Simulation summary

Pr3Ga3Ge2O10S3 (space group P-62c, No. 190)
functional: r²SCAN
lattice parameter a: 10.109 Å
c: 7.411 Å

barium samarium zinc oxide (BaSm2ZnO5) (space group Pnma, No. 62)
functional: GGA-PBE
lattice parameter a: 12.648 Å
lattice parameter b: 5.847 Å
c: 7.278 Å
experimental value: a = 12.575, b = 5.804, c = 7.198 Å (diffraction, on the paper's own axes)

Ba4Ga4SnSe12 (space group P-421c)
functional: SCAN
heat of formation: -1.33 eV/atom

hexagonal VSi2
functional: r²SCAN
lattice parameter a: 4.534 Å
c: 6.330 Å
experimental value: a = 4.562 Å (hexagonal)

cubic Laves phase ZrMo2
functional: rVV10
effective isotropic shear modulus μ: 59.6 GPa
E_iso: 162 GPa
Poisson coefficient ν in the isotropic approximation: 0.356
C11: 256 GPa
C12: 152 GPa
C13: 152 GPa
experimental value: shear modulus = 66.1 GPa (longitudinal and transverse sound velocities)

calcium oxide (CaO)
functional: r²SCAN
static dielectric constant: 14.2
experimental value: static permittivity = 12 (NaCl type)

δ-CsPbI3, structure relaxed with r2SCAN+rVV10
functional: HSE
theoretical E_g: 3.20 eV

CuFeSe2 (space group P-42m)
functional: B3LYP
heat of formation: -0.49 eV/atom

PrNi (space group Cmcm)
functional: PET-OMat (a learned potential that was trained on PBE), at its own relaxed structure and not DFT's
average volume per atom: 22.3 Å³ per atom
experimental value: volume = 22.06 Å³/atom (diffraction)

zircon-type YCrO4
functional: BLYP
spin magnetic moment of Cr: 0.75 μ_B

KInSe2 (space group C2/c)
functional: LAK
lattice parameter a: 11.664 Å
lattice parameter b: 11.679 Å
c: 15.602 Å
angle β between lattice vectors a and c: 99.77 °

Cr2GeC MAX phase
functional: LDA
spin magnetic moment of Cr: 0.00 μ_B

monoclinic Al2Mo3O12
functional: r2SCAN+rVV10
heat of formation: -2.47 eV/atom

δ-YH2 (space group Fm-3m)
functional: rVV10
heat of formation: -0.75 eV/atom
experimental value: formation enthalpy = -226 kJ/mol (from hydrogen-saturated metal and H2 gas, van't Hoff plot)

bismuth manganese telluride (Bi2MnTe4) (space group R-3m, No. 166)
functional: GGA-PBE
C33: 9.9 GPa
C44: 6.1 GPa
C66: 18.5 GPa

intermetallic LaAl (space group Cmcm, No. 63)
functional: r2SCAN+D4
average volume per atom: 26.3 Å³ per atom